{"compound": "SiGeO4", "space_group": "Cmmm", "method": "SevenNet-l3i5 (machine-learned potential)", "volume [Å³ per atom]": 8.8}
{"compound": "silver copper germanide AgCu6Ge", "space_group": "No. 38", "method": "DFT-r2SCAN", "volume [Å³ per atom]": 12.7}
{"compound": "L21 SnCuRh2", "method": "DFT-r2SCAN", "volume [Å³ per atom]": 14.6, "measured": "volume = 14.51 Å³/atom (diffraction)"}
{"compound": "PdNiGe", "space_group": "P-62m", "method": "DFT-r2SCAN", "volume [Å³ per atom]": 13.4}
{"compound": "scandium bismuth selenide ScBiSe", "space_group": "No. 129", "method": "DFT-PBEsol", "volume [Å³ per atom]": 24.4}
{"compound": "SrSeO4", "space_group": "No. 88", "method": "MACE-MPA-0 (machine-learned potential)", "volume [Å³ per atom]": 14.7, "measured": "SrSeO4 (P21/c): volume = 14.52 Å³/atom (diffraction)"}
{"compound": "ordered Mg0.25Zn0.75S", "space_group": "No. 8", "method": "PET-OMAD-S (machine-learned potential)", "volume [Å³ per atom]": 20.0}
{"compound": "strontium lutetium fluoride SrLuF5", "space_group": "No. 15", "method": "DFT-PBEsol", "volume [Å³ per atom]": 13.1}
{"compound": "CsPrCdSe3", "space_group": "Cmcm", "method": "MACE-MPA-0 (machine-learned potential)", "volume [Å³ per atom]": 34.6, "measured": "volume = 32.43 Å³/atom (153 K, diffraction)"}
{"compound": "CaCu4Zn4 intermetallic", "space_group": "No. 87", "method": "PET-MAD-S 1.6 (machine-learned potential)", "volume [Å³ per atom]": 16.1}
{"compound": "barium strontium tin sulfide Ba2Sr2SnS5", "space_group": "No. 8", "method": "DFT-r2SCAN", "volume [Å³ per atom]": 29.5}
{"compound": "gallium antimonide GaSb", "space_group": "No. 166", "method": "DFT-PBEsol", "volume [Å³ per atom]": 28.8}
{"compound": "Sc5CuS8", "space_group": "F-43m", "method": "DFT-PBEsol", "volume [Å³ per atom]": 20.5}
{"compound": "Si2OSe3", "space_group": "C2/m", "method": "HSE06+D3", "volume [Å³ per atom]": 26.0}
{"compound": "TiBr2Cl", "space_group": "No. 40", "method": "r²SCAN+D3(BJ)", "volume [Å³ per atom]": 26.8}
{"compound": "Ba6CaMg intermetallic", "space_group": "No. 139", "method": "DFT-r2SCAN", "remark": "doubtful: it relaxed to a cell whose proportions differ from the given one's by over 8%", "volume [Å³ per atom]": 57.4}